DFT results

Formula  Symmetry  Case  Functional  Remark  Calculated VBM–CBM gap [eV]  measured
GeP (germanium monophosphide)  #166  free-standing 2D crystal, 3L  rVV10  -  0.00  bulk GeP (C2/m): band gap = 0.9 eV
CuI2Br  #11  -  rSCAN  -  0.65  -
Ba2SiS4 (barium orthothiosilicate)  #40  -  HSE06  -  4.13  -
Mn2Pd6Ag (001)  #12  thickness t = 7.8 Å  WC  not the ground state  0.00  -